Calculated properties

marcasite-type RuP2 (Pnnm) by RPBE => lattice constant a 5.161 Å, lattice constant b 5.948 Å, lattice constant c 2.916 Å [observed: a = 5.117, b = 5.891, c = 2.871 Å (diffraction, on the paper's own axes)]
NaAlGe (P4/nmm) by r²SCANh => lattice constant a 4.153 Å, lattice constant c 7.330 Å [observed: a = 4.164, c = 7.427 Å (diffraction)]
Ba4Ge3S9Cl2 (P63, hexagonal) by r²SCAN-L => lattice constant a 9.865 Å, lattice constant c 12.114 Å [observed: a = 9.82, c = 12.054 Å (293 K, diffraction)]
gallium antimonide by r2SCAN meta-GGA => lattice constant a 6.131 Å [observed: a = 6.096 Å (zincblende, 298 K)]
K2NiF4-type distrontium ruthenate by LAK => lattice constant a 3.932 Å, lattice constant c 12.829 Å [observed: a = 3.871, c = 12.74 Å (K2NiF4 type, tetragonal, powder, diffraction)]
Hg3Se2Br2 (C2/m, monoclinic) by DFT (PBEsol) => lattice constant a 17.350 Å, lattice constant b 9.355 Å, lattice constant c 9.956 Å, cell angle β 90.84 degrees [observed: a = 17.529, b = 9.408, c = 9.775 Å (on the paper's own axes)]
rutile (titanium dioxide) by revTPSS => lattice constant a 4.618 Å, lattice constant c 2.960 Å [observed: a = 4.592 Å (rutile, ceramic, XRD)]
ZrS3 (P21/m) by r²SCAN-L => lattice constant a 5.181 Å, lattice constant b 3.644 Å, lattice constant c 9.210 Å, cell angle β 97.55 degrees [observed: a = 5.12, b = 3.62, c = 8.98 Å (powder X-ray diffraction, on the paper's own axes)]